Task: estimate the DFT-r2SCAN result for ZrNb2O5 in No. 186.
Answer: calculated band gap 0.1 eV

Task: estimate the r2SCAN+rVV10 result for Sc2Sn3N4 in P-3m1.
Answer: net magnetic moment 0.0 μB/atom

Q: What does r2SCAN+U+rVV10 give for CoOF (cobalt(III) oxyfluoride) in No. 59?
A: The volume is 10 Å³/atom.

Task: estimate the r2SCAN+U result for SrMnO2 in No. 156.
Answer: formation energy -2.4 eV/atom

Task: estimate the DFT-r2SCAN result for Mg7Zn2Fe21O39N in Cm.
Answer: largest atomic moment 3.91 μB, magnetisation 1.17 T and lead of parallel spins over the best other order -158 meV per magnetic atom

Q: What does DFT-r2SCAN give for CrRhSn2 in No. 164?
A: The volume is 19 Å³/atom.

Q: What does r2SCAN+U+rVV10 give for Pb2TiO3 in No. 63?
A: The volume is 16 Å³/atom.

Task: estimate the r2SCAN+rVV10 result for LaBiSnS5 in No. 10.
Answer: calculated least direct gap 0.24 eV

Q: What does DFT-r2SCAN give for GaMo3O6 in No. 166?
A: The density is 5.84 g/cm³, the energy above competing phases is 267 meV/atom, the cohesive energy is 5.36 eV/atom and the states at Fermi level is 0.27 per eV per atom.

Q: What does DFT-r2SCAN give for Co2MnSi in No. 63?
A: The volume is 11 Å³/atom.
Experiment gives Co2MnSi (Fm-3m) a volume of 11.09 Å³/atom (diffraction).

Q: What does DFT-r2SCAN give for YMg2Pt in Cmcm?
A: The net magnetic moment is 0.0 μB/atom.

Q: What does PBEsol+DMFT at 600 K, paramagnetic give for CrTiNb8O7 in P4/mmm (double counting: following, bands: pbesol, kelvin: 600)?
A: The paramagnet's gap by DMFT is 0.0 eV, the mass enhancement by DMFT is 1.21, the electronic heat capacity coefficient γ by DMFT, per formula unit is 26.9 mJ/(mol K²), the paramagnet's largest lasting local moment along one axis by DMFT is 0.44 μB and the largest instantaneous local moment along one axis by DMFT is 2.05 μB.